Relaxed structures from a DFT study of Er on Be's site in BeO (P63mc)

They can include metastable forms and reference structures, such as a clean host or a free molecule. Learned potentials proposed many of the starting structures, and made any amorphous part.

A periodic cell (Be111ErO112, charge -2, atomic moments summing to 0.8 μB), relaxed in r2SCAN:
224
Lattice="-1.3454 11.6517 -4.3705 -9.4179 6.991 4.3705 9.4179 -2.3303 8.741" pbc="T T T"
O -1.357 8.543 -2.724
O 0.011 10.825 -2.672
O -2.706 10.87 -2.735
O -4.047 13.195 -2.736
Be -1.357 10.093 -2.185
Be -2.685 12.423 -2.167
O -0.065 3.574 -0.612
O -4.038 10.095 -0.554
O -5.382 12.42 -0.555
O -1.416 5.558 -0.534
O -2.708 7.801 -0.542
O -0.006 7.792 -0.538
O -1.356 10.103 -0.532
O 1.342 10.088 -0.526
O -2.709 12.415 -0.513
O -6.698 14.71 -0.546
Be -1.407 4.012 -0.006
Be -0.01 6.239 -0.019
Be -2.727 6.266 0
Be 1.344 8.542 -0.003
Be -4.044 8.563 -0.004
Be -1.354 8.556 -0.006
Be -5.384 10.868 0.05
Be -2.707 10.871 0.012
Be -0.007 10.864 0.011
Be 2.674 10.871 0.003
Be -6.715 13.176 -0.007
Be -4.046 13.191 0.006
Be -1.35 13.2 -0.01
Be -8.036 15.452 0.002
Be -5.369 15.513 -0.011
Be -9.286 17.702 0.059
O -4.035 3.868 1.639
O -0.003 6.215 1.645
O -6.563 8.473 1.6
O -3.973 8.55 1.637
O -1.329 8.546 1.646
O 3.999 8.533 1.644
O -8.076 10.939 1.568
O -5.263 10.934 1.611
O 2.613 10.877 1.645
O -9.429 13.221 1.646
O -6.714 13.21 1.636
O -4.026 13.227 1.648
O -1.349 13.212 1.649
O -5.384 15.535 1.636
O -1.36 3.89 1.656
O 1.338 3.895 1.666
O -5.344 6.185 1.653
O -2.689 6.22 1.655
O 2.685 6.21 1.652
O 1.335 8.539 1.65
O -2.662 10.879 1.654
O -0.018 10.873 1.658
O -8.064 15.511 1.658
O 0.033 1.532 1.846
Be 1.369 0.753 2.236
Be -2.689 3.092 2.172
Be 0.001 3.096 2.205
Be 2.688 3.104 2.185
Be -4.019 5.42 2.182
Be -1.347 5.437 2.183
Be 1.338 5.438 2.188
Be 4.025 5.42 2.176
Be -5.286 7.766 2.184
Be -2.666 7.776 2.183
Be -0.001 7.763 2.18
Be 2.673 7.754 2.183
Be -4.057 10.12 2.168
Be -1.355 10.101 2.187
Be 1.305 10.095 2.188
Be 3.935 10.095 2.183
Be -8.059 12.428 2.166
Be -5.378 12.385 2.164
Be -2.697 12.431 2.176
Be -0.018 12.434 2.184
Be -6.718 14.741 2.18
Be -9.423 14.756 2.18
Be -4.045 14.754 2.173
Be -8.06 17.063 2.202
Be -7.331 9.687 2.381
O 6.303 9.896 3.688
O -2.682 3.093 3.825
O 2.676 3.102 3.847
O 5.37 3.109 3.833
O -6.633 5.276 3.834
O -4 5.409 3.83
O -1.339 5.434 3.833
O 1.335 5.435 3.839
O 4.008 5.409 3.833
O 2.657 7.749 3.832
O 5.308 7.678 3.82
O -5.202 7.754 3.841
O -2.635 7.768 3.832
O 0.002 7.762 3.831
O -4.024 10.104 3.84
O -1.355 10.1 3.837
O 1.292 10.095 3.836
O 3.891 10.084 3.834
O -5.384 12.423 3.833
O -2.693 12.437 3.834
O -0.016 12.436 3.835
O -8.033 12.518 3.83
O -4.062 14.746 3.815
O -6.722 14.773 3.832
O 1.365 0.756 3.884
O 4.04 0.771 3.85
O -0.002 3.12 3.864
O -7.53 7.429 3.931
O -6.755 10.064 3.913
Er -9.328 8.489 3.951
Be 6.621 8.479 4.347
Be 5.244 10.845 4.346
Be -5.4 10.861 4.334
Be -2.714 15.524 4.331
Be 2.689 1.55 4.385
Be 5.378 1.557 4.374
Be -1.348 3.878 4.369
Be 1.336 3.887 4.384
Be 4.019 3.871 4.37
Be -5.348 6.189 4.355
Be -2.679 6.214 4.36
Be -0.004 6.211 4.373
Be 2.673 6.202 4.375
Be 5.348 6.176 4.366
Be -6.536 8.49 4.439
Be -1.327 8.548 4.37
Be 1.331 8.542 4.37
Be 3.993 8.526 4.357
Be -3.956 8.556 4.372
Be -2.7 10.886 4.364
Be -0.029 10.885 4.371
Be 2.622 10.876 4.371
Be -8.08 10.984 4.374
Be -6.707 13.227 4.361
Be -4.049 13.195 4.356
Be -1.355 13.226 4.383
Be -5.39 15.54 4.359
O 6.517 -0.765 5.972
O 2.672 1.562 6.03
O 5.335 1.574 6.018
O -1.355 3.883 6.009
O 1.336 3.898 6.033
O 4.015 3.887 6.015
O 6.688 3.923 6.008
O -5.382 6.207 6.017
O -2.701 6.221 6.002
O -0.012 6.219 6.015
O 2.674 6.212 6.023
O 5.361 6.214 6.012
O 1.34 8.548 6.01
O 4.024 8.539 6.005
O -4.016 8.552 6.03
O -1.346 8.554 6.011
O -5.386 10.869 6.021
O -2.695 10.884 6.016
O -0.015 10.881 6.014
O 2.675 10.865 6.012
O -4.056 13.184 6.008
O -1.35 13.224 6.028
O 1.356 13.17 6.006
O -2.75 15.487 5.951
O -6.686 8.536 6.081
Be 6.705 0.786 6.517
Be 5.364 3.119 6.549
Be 8.038 3.14 6.55
Be -4.042 5.432 6.54
Be -1.366 5.433 6.536
Be -2.69 12.445 6.546
Be 2.694 12.405 6.548
Be -4.069 14.73 6.535
Be 4.011 0.781 6.552
Be -0.007 3.112 6.552
Be 2.678 3.115 6.561
Be 4.023 5.436 6.555
Be 1.323 5.451 6.589
Be 6.706 5.452 6.551
Be -5.356 7.759 6.577
Be -2.684 7.772 6.555
Be -0.007 7.777 6.554
Be 2.685 7.766 6.563
Be 5.365 7.767 6.554
Be -4.039 10.105 6.551
Be -1.355 10.107 6.552
Be 1.331 10.102 6.552
Be 4.027 10.086 6.553
Be -0.013 12.44 6.551
Be -1.333 14.879 6.569
O -1.411 5.411 8.142
O 4.013 0.779 8.2
O 6.708 0.772 8.191
O -0.006 3.113 8.193
O 2.687 3.113 8.198
O 5.368 3.112 8.201
O -4.07 5.431 8.18
O 4.042 5.428 8.184
O 1.309 5.46 8.237
O -2.705 7.771 8.19
O -0.015 7.799 8.166
O 2.692 7.764 8.191
O -1.362 10.115 8.188
O 1.339 10.11 8.182
O -2.704 12.43 8.198
O -0.007 12.417 8.204
O -1.346 14.776 8.229
Be 2.677 1.56 8.736
Be 5.367 1.553 8.726
Be 4.029 3.887 8.744
Be -2.735 6.218 8.726
Be 1.352 8.549 8.718
Be -2.701 10.881 8.736
Be -0.011 10.866 8.738
Be -1.355 13.205 8.734
Be 1.341 3.904 8.756
Be -0.112 6.248 8.759
Be 2.701 6.217 8.756
Be -1.362 8.559 8.752
O -0.517 6.397 10.239
O 1.414 3.825 10.367
O -1.45 8.651 10.355
Be -1.547 5.388 10.809
Be 2.728 3.06 10.925
Be 0.045 7.786 10.863
Be 1.591 5.357 11.063

A periodic cell (Be111ErO112, atomic moments summing to 0.8 μB), relaxed in r2SCAN:
224
Lattice="-1.3454 11.6517 -4.3705 -9.4179 6.991 4.3705 9.4179 -2.3303 8.741" pbc="T T T"
O -1.346 8.549 -2.725
O -2.7 10.868 -2.713
O 0.005 10.875 -2.73
O -4.05 13.196 -2.72
Be -1.345 10.102 -2.187
Be -2.736 12.417 -2.088
O 0.048 3.575 -0.623
O -1.387 5.542 -0.537
O -2.699 7.798 -0.536
O 0.003 7.802 -0.535
O -4.044 10.097 -0.531
O -1.347 10.11 -0.532
O 1.349 10.105 -0.536
O -5.384 12.421 -0.531
O -2.726 12.406 -0.466
O -6.707 14.733 -0.535
Er -0.03 1.568 -0.172
Be -1.369 4.024 -0.007
Be -2.713 6.26 0.005
Be 0.008 6.262 -0.005
Be -4.037 8.553 -0.001
Be -1.345 8.561 0
Be 1.355 8.56 0
Be -5.381 10.875 0.003
Be -2.699 10.863 0.026
Be 0.003 10.873 0.014
Be -6.721 13.195 0.001
Be -4.048 13.203 0.028
Be -1.347 13.204 0.003
Be -8.046 15.492 0.004
Be -5.368 15.525 -0.001
Be -9.321 17.783 -0.016
O -4.015 8.549 1.648
O -6.668 8.558 1.603
O -8.048 10.899 1.621
O 2.673 10.876 1.645
O -6.713 13.216 1.648
O -5.375 15.54 1.649
O -4.034 3.88 1.655
O -1.343 3.9 1.653
O 1.346 3.892 1.66
O -5.373 6.208 1.651
O -2.692 6.225 1.658
O 0.005 6.221 1.651
O 2.7 6.22 1.661
O -1.337 8.547 1.653
O 1.348 8.546 1.653
O 4.035 8.543 1.655
O -5.373 10.881 1.655
O -2.689 10.868 1.669
O -0.006 10.869 1.661
O -9.415 13.215 1.653
O -4.039 13.211 1.669
O -1.345 13.203 1.659
O -8.065 15.531 1.655
O -0.051 1.581 1.964
Be 1.339 0.779 2.226
Be -2.687 3.105 2.185
Be 2.688 3.098 2.185
Be -4.026 5.434 2.188
Be 1.35 5.449 2.196
Be 4.034 5.423 2.187
Be -1.345 5.454 2.193
Be -5.34 7.765 2.18
Be -2.677 7.775 2.191
Be 0.005 7.772 2.188
Be 2.688 7.768 2.192
Be -6.722 10.102 2.167
Be -4.032 10.098 2.191
Be -1.345 10.096 2.196
Be 1.335 10.098 2.189
Be 4 10.095 2.18
Be -5.378 12.432 2.192
Be -2.689 12.428 2.189
Be 0 12.426 2.187
Be -8.055 12.457 2.183
Be -9.414 14.77 2.186
Be -6.715 14.767 2.188
Be -4.038 14.762 2.195
Be -8.065 17.088 2.186
Be -0.013 3.149 2.285
O -7.702 7.552 3.668
O 6.348 9.822 3.747
O 4.044 0.777 3.838
O -2.679 3.1 3.841
O 2.682 3.092 3.839
O 5.382 3.099 3.837
O -6.664 5.348 3.831
O -4.008 5.423 3.837
O -1.34 5.442 3.843
O 1.345 5.438 3.844
O 4.017 5.396 3.837
O 5.31 7.653 3.833
O -5.274 7.757 3.833
O -2.658 7.769 3.842
O 0.003 7.764 3.84
O 2.667 7.752 3.84
O -6.74 10.088 3.831
O -4.031 10.098 3.841
O -1.35 10.095 3.845
O 1.314 10.093 3.839
O 3.927 10.084 3.832
O -5.375 12.428 3.842
O -2.687 12.426 3.839
O -0.001 12.425 3.838
O -8.011 12.548 3.837
O -6.705 14.793 3.839
O -4.037 14.758 3.838
O 1.366 0.763 3.878
O 0.001 3.146 3.908
Be 4.036 -0.773 4.368
Be 2.696 1.545 4.386
Be 5.387 1.55 4.378
Be -1.349 3.896 4.4
Be 1.354 3.891 4.398
Be 4.028 3.859 4.371
Be -5.344 6.193 4.363
Be -2.676 6.215 4.375
Be 0.003 6.214 4.379
Be 2.686 6.202 4.373
Be 5.353 6.153 4.373
Be 6.623 8.41 4.376
Be -6.609 8.498 4.356
Be -3.987 8.544 4.377
Be -1.33 8.543 4.378
Be 1.335 8.54 4.375
Be 4.004 8.517 4.364
Be 5.251 10.826 4.362
Be -5.375 10.871 4.37
Be -2.69 10.876 4.373
Be -0.013 10.874 4.373
Be 2.641 10.872 4.375
Be -8.01 11.032 4.378
Be -4.03 13.2 4.37
Be -1.344 13.2 4.369
Be 1.347 13.197 4.367
Be -6.69 13.259 4.379
Be -2.688 15.523 4.362
Be -5.37 15.551 4.373
O 6.683 -0.772 5.988
O 2.695 1.55 6.031
O 5.387 1.55 6.031
O -1.35 3.892 6.042
O 1.355 3.886 6.04
O 4.037 3.873 6.02
O 6.718 3.897 6.014
O -5.375 6.213 6.016
O -2.683 6.216 6.027
O 0.004 6.212 6.031
O 2.693 6.208 6.024
O 5.375 6.203 6.023
O -6.724 8.536 6.014
O -4.025 8.544 6.025
O -1.336 8.541 6.029
O 1.343 8.54 6.026
O 4.033 8.538 6.015
O -5.385 10.864 6.018
O -2.692 10.868 6.022
O -0.004 10.87 6.022
O 2.682 10.866 6.025
O -4.04 13.183 6.015
O -1.346 13.191 6.022
O 1.354 13.181 6.015
O -2.699 15.501 5.992
Be -1.346 14.749 6.536
Be 4.04 0.775 6.559
Be 6.752 0.764 6.567
Be 0.001 3.103 6.554
Be 2.698 3.099 6.559
Be 5.383 3.103 6.557
Be 8.06 3.143 6.55
Be -4.031 5.438 6.552
Be -1.339 5.442 6.572
Be 1.349 5.436 6.565
Be 4.038 5.424 6.554
Be 6.723 5.444 6.555
Be -5.372 7.764 6.559
Be -2.685 7.769 6.557
Be 0.004 7.761 6.567
Be 2.69 7.764 6.551
Be 5.37 7.756 6.562
Be -4.035 10.092 6.558
Be -1.345 10.096 6.554
Be 1.339 10.095 6.558
Be 4.022 10.088 6.56
Be -2.691 12.418 6.554
Be 0.003 12.42 6.554
Be 2.696 12.414 6.558
Be -4.05 14.727 6.552
O 4.035 0.773 8.21
O 6.738 0.772 8.228
O 0.001 3.097 8.196
O 2.701 3.096 8.2
O 5.382 3.11 8.21
O -4.034 5.444 8.198
O -1.335 5.442 8.228
O 1.354 5.433 8.215
O 4.045 5.429 8.197
O -2.689 7.771 8.198
O 0.004 7.758 8.225
O 2.697 7.77 8.193
O -1.344 10.1 8.199
O 1.344 10.099 8.203
O -2.69 12.416 8.205
O 0.003 12.42 8.207
O -1.344 14.77 8.199
Be 5.378 1.555 8.747
Be 1.352 3.859 8.716
Be 4.037 3.879 8.739
Be -2.699 6.223 8.727
Be 2.714 6.219 8.716
Be 1.357 8.549 8.731
Be -1.352 8.552 8.727
Be -2.691 10.869 8.738
Be 0 10.871 8.74
Be -1.342 13.196 8.737
Be 0.016 6.206 8.771
O 1.363 3.824 10.343
O -1.37 8.583 10.359
O 0.055 6.183 10.464
Be 1.48 5.358 10.834
Be 2.713 3.07 10.919
Be -1.457 5.405 10.896
Be -0.028 7.882 10.896

A periodic cell (Be51ErO52, charge -1), relaxed in r2SCAN with forces of up to 0.38 eV/Å left:
104
Lattice="6.7271 6.991 0 -2.6908 9.3213 0 4.0363 2.3303 8.741" pbc="T T T"
Be 1.398 3.981 0.035
Be 5.296 6.107 0.029
Be 0.016 6.229 0.047
Be 2.7 6.219 0.03
Be 1.339 8.532 0.048
Be 3.946 8.514 0.025
Be 5.374 10.983 0.028
Be 1.312 13.133 0.039
Be 4.028 13.262 0.041
Be -1.23 8.643 0.084
Be -0.018 10.718 0.067
Be 2.719 10.868 0.051
O 1.365 3.866 1.692
O 4.049 3.883 1.694
O 0.038 6.173 1.691
O 2.711 6.207 1.691
O 5.386 6.213 1.683
O 1.363 8.519 1.701
O 4.033 8.528 1.674
O 2.745 10.861 1.696
O 5.403 10.886 1.669
O 4.03 13.19 1.688
O -1.298 8.38 1.797
Be -1.297 10.056 1.803
O 0.149 10.911 1.791
O 6.654 8.586 1.968
Be 2.719 3.087 2.249
Be 1.367 5.418 2.223
Be 4.05 5.428 2.221
Be 2.697 7.761 2.225
Be 1.387 10.074 2.243
Be 4.077 10.083 2.203
Be 2.696 12.414 2.212
Be 5.401 12.43 2.205
Be 4.056 14.748 2.229
Be 0.031 7.721 2.269
Be 5.365 7.762 2.301
Be 6.729 10.112 2.302
O 4.072 10.076 3.842
O 5.405 12.421 3.839
O 2.695 3.113 3.904
O 1.361 5.436 3.868
O 4.04 5.428 3.878
O 0.03 7.736 3.912
O 5.353 7.743 3.925
O 2.703 7.764 3.874
O 1.364 10.053 3.864
O 6.734 10.136 3.927
O 2.691 12.417 3.871
O 4.026 14.765 3.853
O 8.087 7.744 3.969
Be 2.699 10.811 4.333
Be 4.081 13.229 4.328
Be 1.346 3.893 4.411
Be 4.024 3.882 4.401
Be 2.691 6.221 4.39
Be 5.399 6.208 4.406
Be 1.351 8.529 4.421
Be 4.044 8.538 4.427
Be 6.764 8.523 4.371
Be -0.013 10.828 4.369
Be 5.383 10.88 4.415
Be 6.738 13.194 4.418
Be 5.391 15.549 4.387
O 2.686 10.774 5.913
O 4.122 13.249 5.906
O 2.673 6.243 6.026
O 5.41 6.227 6.034
O 9.42 8.514 6.033
O 8.041 10.891 6.04
O 4.023 3.893 6.091
O 1.339 8.538 6.071
O 4.04 8.54 6.073
O 6.731 8.557 6.065
O 5.359 10.883 6.059
O 6.743 13.19 6.068
O 5.386 15.51 6.073
Be 2.817 12.355 6.273
Be 4.037 5.56 6.524
Be 9.306 10.03 6.517
Be 8.062 7.734 6.568
Be 2.682 7.797 6.599
Be 5.403 7.788 6.589
Be 1.351 10.105 6.569
Be 4.02 10.105 6.608
Be 6.696 10.098 6.588
Be 5.379 12.432 6.603
Be 8.081 12.429 6.591
Be 4.047 14.732 6.568
Be 6.725 14.748 6.597
O 3.104 12.201 7.71
O 4.059 5.823 8.132
O 9.084 9.877 8.129
O 6.68 5.369 8.239
O 8.024 7.666 8.242
O 2.655 7.848 8.246
O 5.423 7.822 8.242
O 6.671 10.095 8.24
O 8.123 12.418 8.243
O 8.069 17.154 8.238
O 4.066 10.059 8.263
O 5.464 12.415 8.265
O 6.732 14.751 8.252
Er 4.138 3.803 8.584

A periodic cell (Be51ErO52, charge +1), relaxed in HSE06 with forces of up to 0.20 eV/Å left:
104
Lattice="6.7271 6.991 0 -2.6908 9.3213 0 4.0363 2.3303 8.741" pbc="T T T"
Be 2.74 10.883 0.003
Be 1.326 13.161 0.004
Be 4.008 13.245 0.003
O 1.337 3.874 1.646
O -0.001 6.214 1.642
O 5.371 6.226 1.647
O 1.342 8.546 1.642
O 4.048 8.543 1.638
O -1.348 8.561 1.636
O -0.01 10.864 1.646
O 5.397 10.877 1.639
O 4.027 3.871 1.656
O 2.695 6.215 1.651
O 2.706 10.878 1.651
O 4.027 13.218 1.651
O 6.725 8.545 1.992
Be 2.689 3.101 2.195
Be 1.344 5.448 2.18
Be 4.025 5.425 2.194
Be 0.006 7.764 2.184
Be 2.683 7.769 2.182
Be 1.359 10.091 2.18
Be 4.046 10.1 2.184
Be 2.689 12.43 2.191
Be 5.381 12.443 2.182
Be 4.033 14.766 2.182
Be 5.331 7.745 2.302
Be -1.302 10.068 2.304
Be 6.724 10.153 2.302
O 1.346 5.444 3.816
O 0 7.764 3.826
O 2.686 7.776 3.821
O 1.35 10.094 3.816
O 4.046 10.094 3.825
O 2.685 12.431 3.85
O 5.384 12.432 3.821
O 4.041 14.766 3.82
O 2.692 3.106 3.855
O 4.034 5.422 3.852
O 8.101 7.743 3.899
O 5.347 7.752 3.898
O 6.723 10.137 3.898
Be 2.679 6.229 4.343
Be 2.695 10.857 4.341
Be 4.05 13.214 4.341
Be 1.342 3.909 4.373
Be 4.035 3.879 4.381
Be 5.39 6.205 4.373
Be 1.34 8.545 4.359
Be 4.019 8.547 4.388
Be 6.728 8.547 4.376
Be 0.016 10.859 4.374
Be 5.367 10.892 4.387
Be 6.73 13.207 4.359
Be 5.389 15.514 4.389
O 2.67 6.245 5.977
O 5.413 6.224 5.995
O 4.033 8.54 6.025
O 9.413 8.515 5.996
O 1.334 8.553 6.01
O 6.733 8.552 6.021
O 2.693 10.839 5.976
O 5.366 10.883 6.024
O 8.048 10.898 5.996
O 4.073 13.212 5.976
O 6.74 13.21 6.009
O 5.38 15.515 6.028
O 4.037 3.883 6.149
Be 4.035 5.562 6.471
Be 8.057 7.74 6.545
Be 2.673 7.796 6.544
Be 5.394 7.785 6.544
Be 9.311 10.038 6.476
Be 1.341 10.097 6.534
Be 4.042 10.081 6.547
Be 6.705 10.103 6.543
Be 2.803 12.363 6.461
Be 5.414 12.432 6.543
Be 8.079 12.442 6.533
Be 4.042 14.746 6.54
Be 6.73 14.757 6.552
O 4.036 5.816 8.08
O 9.089 9.909 8.084
O 3.027 12.237 8.072
O 6.693 5.393 8.206
O 8.02 7.683 8.204
O 5.418 7.822 8.2
O 2.642 7.854 8.2
O 4.067 10.038 8.198
O 6.661 10.101 8.197
O 5.483 12.427 8.201
O 8.125 12.423 8.201
O 6.728 14.76 8.209
O 8.056 17.141 8.203
Er 4.039 3.884 8.688
Be 5.428 6.331 8.73
Be 9.313 8.445 8.732
Be 4.048 8.536 8.734
Be 6.727 8.559 8.738
Be 2.772 10.775 8.726
Be 5.37 10.867 8.734
Be 7.947 10.859 8.727
Be 4.176 13.165 8.731
Be 9.384 13.343 8.729

A periodic cell (Be51ErO52, net moment 1 μB), relaxed in HSE06 with forces of up to 0.23 eV/Å left:
104
Lattice="6.7271 6.991 0 -2.6908 9.3213 0 4.0363 2.3303 8.741" pbc="T T T"
Be 1.406 4.01 0.003
Be 5.275 6.097 0.002
Be 2.742 10.879 0.009
Be 1.323 13.149 0.003
Be 4.013 13.247 0.002
O 0.004 6.212 1.648
O -1.344 8.544 1.641
O 1.337 8.546 1.647
O 4.026 8.545 1.645
O 0.003 10.868 1.646
O 5.386 10.895 1.649
O 1.347 3.887 1.657
O 4.029 3.87 1.658
O 2.699 6.219 1.656
O 5.367 6.216 1.656
O 2.703 10.879 1.657
O 4.026 13.221 1.652
O 6.674 8.576 1.982
Be 2.688 3.097 2.192
Be 1.348 5.447 2.187
Be 4.028 5.425 2.199
Be -0.001 7.768 2.185
Be 2.68 7.773 2.186
Be -1.361 10.102 2.215
Be 1.349 10.094 2.18
Be 4.047 10.101 2.181
Be 2.689 12.429 2.189
Be 5.381 12.445 2.183
Be 4.035 14.772 2.179
Be 5.336 7.765 2.28
Be 6.711 10.139 2.278
O 1.35 5.447 3.824
O 0.002 7.763 3.831
O 2.683 7.776 3.828
O 1.349 10.092 3.816
O 4.049 10.093 3.826
O 2.694 12.427 3.84
O 5.388 12.437 3.823
O 4.037 14.768 3.818
O 2.692 3.106 3.851
O 4.034 5.422 3.853
O 5.343 7.75 3.894
O 8.091 7.749 3.867
O 6.724 10.143 3.894
Be 2.695 10.855 4.34
Be 4.054 13.218 4.341
Be 1.342 3.905 4.375
Be 4.041 3.872 4.394
Be 2.684 6.226 4.354
Be 5.386 6.207 4.378
Be 1.338 8.547 4.363
Be 4.023 8.543 4.388
Be 6.728 8.548 4.359
Be 0.003 10.858 4.363
Be 5.373 10.892 4.386
Be 6.735 13.208 4.369
Be 5.386 15.529 4.373
O 2.675 6.248 5.986
O 5.409 6.222 5.999
O 4.035 8.538 6.026
O 9.41 8.517 5.988
O 1.334 8.553 6.012
O 6.736 8.553 6.019
O 2.695 10.826 5.966
O 5.364 10.883 6.025
O 8.047 10.896 5.997
O 4.088 13.217 5.964
O 6.752 13.207 6.018
O 5.382 15.516 6.019
O 4.069 3.862 6.095
Be 4.021 5.553 6.52
Be 8.061 7.74 6.546
Be 5.399 7.781 6.55
Be 1.337 10.104 6.534
Be 6.705 10.104 6.546
Be 9.307 10.052 6.513
Be 2.82 12.354 6.468
Be 4.039 14.745 6.539
Be 2.675 7.798 6.552
Be 4.039 10.08 6.555
Be 5.418 12.434 6.552
Be 8.102 12.428 6.559
Be 6.73 14.755 6.553
O 3.079 12.209 8.032
O 4.075 5.895 8.106
O 9.035 9.835 8.1
O 6.701 5.391 8.202
O 8.014 7.661 8.206
O 5.433 7.839 8.204
O 2.642 7.857 8.204
O 4.065 10.036 8.202
O 6.655 10.107 8.199
O 5.489 12.432 8.206
O 8.126 12.425 8.219
O 6.732 14.758 8.21
O 8.055 17.135 8.199
Er 4.012 3.88 8.582
Be 4.053 8.542 8.736
Be 6.735 8.564 8.738
Be 2.77 10.809 8.73
Be 7.959 10.846 8.73
Be 5.366 10.871 8.734
Be 4.147 13.153 8.73
Be 9.404 13.338 8.737

A periodic cell (Be51ErO52, charge -1), relaxed in HSE06 with forces of up to 0.12 eV/Å left:
104
Lattice="6.7271 6.991 0 -2.6908 9.3213 0 4.0363 2.3303 8.741" pbc="T T T"
Be 1.425 4.048 0.041
Be 5.269 6.089 0.043
Be 0.017 6.228 0.005
Be 2.708 6.261 0.012
Be 3.913 8.525 0.042
Be 1.323 8.565 0.004
Be 2.73 10.897 0.007
Be 5.367 11.045 0.045
Be 1.32 13.157 0.013
Be 4.006 13.264 0.008
O 1.361 3.914 1.691
O 4.03 3.88 1.672
O 0.003 6.237 1.659
O 2.699 6.24 1.674
O 5.365 6.207 1.694
O -1.355 8.572 1.652
O 1.332 8.568 1.66
O 4.021 8.554 1.688
O -0.014 10.883 1.657
O 2.69 10.892 1.67
O 5.385 10.919 1.687
O 4.033 13.236 1.659
O 6.687 8.576 1.891
Be 2.691 3.117 2.218
Be 4.023 5.433 2.228
Be 1.347 5.471 2.214
Be -0.005 7.79 2.202
Be 2.674 7.79 2.21
Be -1.353 10.115 2.25
Be 1.341 10.116 2.198
Be 4.039 10.117 2.196
Be 2.699 12.438 2.191
Be 5.387 12.466 2.209
Be 4.031 14.779 2.206
Be 5.346 7.766 2.278
Be 6.719 10.146 2.268
O 1.344 5.468 3.835
O -0.004 7.798 3.834
O 2.678 7.803 3.837
O 1.342 10.119 3.833
O 4.05 10.1 3.836
O 2.727 12.424 3.814
O 5.394 12.446 3.831
O 4.04 14.779 3.841
O 2.695 3.123 3.859
O 4.028 5.431 3.866
O 5.354 7.761 3.895
O 8.08 7.777 3.876
O 6.716 10.134 3.876
Be 1.326 3.924 4.381
Be 4.083 3.86 4.397
Be 2.668 6.249 4.373
Be 5.372 6.209 4.418
Be 1.329 8.57 4.384
Be 4.027 8.554 4.401
Be 6.721 8.561 4.392
Be -0.002 10.897 4.41
Be 2.702 10.865 4.351
Be 5.377 10.904 4.393
Be 4.068 13.224 4.361
Be 6.734 13.233 4.43
Be 5.383 15.549 4.402
O 4.24 3.761 5.992
O 5.391 6.22 6.028
O 2.67 6.341 5.966
O 4.042 8.55 6.039
O 1.32 8.592 6.024
O 6.718 8.561 6.036
O 9.406 8.556 6.02
O 2.722 10.805 5.98
O 5.357 10.893 6.03
O 7.976 10.873 5.971
O 4.107 13.22 5.981
O 6.674 13.284 6
O 5.365 15.561 6.035
Be 2.866 12.336 6.445
Be 1.32 10.137 6.541
Be 5.46 12.47 6.544
Be 6.719 14.75 6.549
Be 4.026 14.76 6.542
Be 3.872 5.485 6.575
Be 2.657 7.827 6.555
Be 5.388 7.764 6.566
Be 8.068 7.78 6.564
Be 4.051 10.081 6.56
Be 6.69 10.12 6.554
Be 9.315 10.249 6.572
Be 8.594 12.157 6.789
O 3.034 12.24 8.068
O 6.696 5.404 8.22
O 4.094 5.964 8.2
O 8.007 7.664 8.229
O 2.634 7.886 8.218
O 5.444 7.875 8.224
O 9.006 9.813 8.198
O 4.059 10.058 8.216
O 6.645 10.135 8.219
O 5.472 12.447 8.22
O 6.725 14.778 8.227
O 8.051 17.151 8.218
O 8.109 12.453 8.324
Er 3.963 3.943 8.466
Be 2.755 10.818 8.737
Be 4.142 13.173 8.735

A periodic cell (Be51ErO52, charge -2, net moment 1 μB), relaxed in HSE06 with forces of up to 0.18 eV/Å left:
104
Lattice="6.7271 6.991 0 -2.6908 9.3213 0 4.0363 2.3303 8.741" pbc="T T T"
Be 1.359 3.971 0.003
Be 5.348 11.005 0.001
Be 4.001 13.263 0.004
Be -1.228 8.394 0.059
Be 0.198 10.819 0.069
O 4.037 3.882 1.65
O 2.697 6.226 1.64
O 5.379 6.222 1.634
O 4.039 8.555 1.635
O 1.344 3.895 1.65
O 0.013 6.197 1.652
O -1.328 8.496 1.691
O 1.347 8.547 1.653
O 0.049 10.861 1.694
O 2.719 10.889 1.663
O 5.378 10.889 1.654
O 4.026 13.214 1.665
O 6.77 8.531 1.831
Be 2.686 3.101 2.172
Be 1.356 5.438 2.187
Be 4.037 5.443 2.175
Be 0.02 7.751 2.21
Be 2.698 7.775 2.181
Be 5.402 7.777 2.194
Be -1.322 10.074 2.228
Be 1.378 10.096 2.209
Be 4.052 10.105 2.187
Be 6.731 10.088 2.198
Be 2.682 12.444 2.213
Be 5.386 12.432 2.19
Be 4.036 14.759 2.201
O 2.64 3.088 3.781
O 1.354 5.447 3.817
O 4.033 5.468 3.791
O 8.087 7.746 3.847
O 0.029 7.762 3.834
O 2.695 7.793 3.816
O 5.369 7.775 3.829
O 1.366 10.106 3.835
O 4.044 10.105 3.826
O 6.707 10.113 3.836
O 5.399 12.43 3.817
O 4.042 14.757 3.827
O 2.668 12.452 3.863
Be 5.395 6.22 4.349
Be -0.005 10.865 4.349
Be 1.315 3.896 4.359
Be 3.936 3.92 4.386
Be 2.693 6.239 4.374
Be 4.04 8.547 4.372
Be 6.733 8.541 4.352
Be 1.355 8.565 4.393
Be 2.7 10.898 4.388
Be 5.379 10.882 4.378
Be 4.055 13.212 4.381
Be 6.745 13.216 4.373
Be 5.393 15.526 4.427
O 3.553 4.068 5.871
O 5.391 6.262 5.938
O 2.637 6.326 5.979
O 4.053 8.536 6.011
O 6.731 8.546 6.004
O 9.394 8.54 5.958
O 1.364 8.612 6.024
O 2.745 10.844 6
O 5.362 10.864 6.022
O 7.904 10.901 5.975
O 4.2 13.139 5.965
O 6.775 13.233 6.004
O 5.487 15.573 5.984
Be 9.229 10.064 6.436
Be 4.084 5.474 6.493
Be 8.069 7.707 6.518
Be 5.409 7.751 6.532
Be 6.67 10.087 6.55
Be 8.101 12.453 6.513
Be 6.724 14.804 6.531
Be 2.672 7.816 6.553
Be 4.049 10.064 6.556
Be 1.352 10.206 6.554
Be 5.479 12.438 6.551
Be 6.127 5.02 6.749
Be 2.968 12.354 6.694
O 3.994 5.928 8.123
O 9.012 9.905 8.056
O 8.031 7.686 8.199
O 5.448 7.804 8.195
O 2.623 7.876 8.219
O 4.095 9.96 8.206
O 6.648 10.098 8.208
O 5.562 12.434 8.21
O 8.13 12.433 8.192
O 6.739 14.772 8.211
O 8.062 17.153 8.227
Er 4.14 3.839 8.301
O 6.7 5.374 8.284
O 3.256 12.089 8.287
Be 4.064 8.488 8.732
Be 9.323 8.496 8.716
Be 6.737 8.554 8.722
Be 5.363 10.868 8.733
Be 7.969 10.866 8.716
Be 6.813 13.228 8.739
Be 5.354 15.493 8.71
